Hg3ZrS2Cl6 (P21/c): theory against experiment

Volume. Calculations give 25.59 Å³/atom with HSE06+D3 and 25.9 Å³/atom with r2SCAN+rVV10. In the lab it is 26.16 Å³/atom (diffraction).